formula; symmetry; functional; cell volume per atom [A^3/atom]; observed
GaKRbF₅; Pmmm, #47; DFT-PBEsol; 18; -
Ag₂Te; Cmcm, #63; DFT-PBEsol; 25; Ag2Te (P21/c): volume = 22.56 Å³/atom (297 K, diffraction)
SnCaF₆; Fm3̄m, #225; DFT-PBEsol; 19; -
PtCu3; Pm-3m; DFT-r2SCAN; 13; -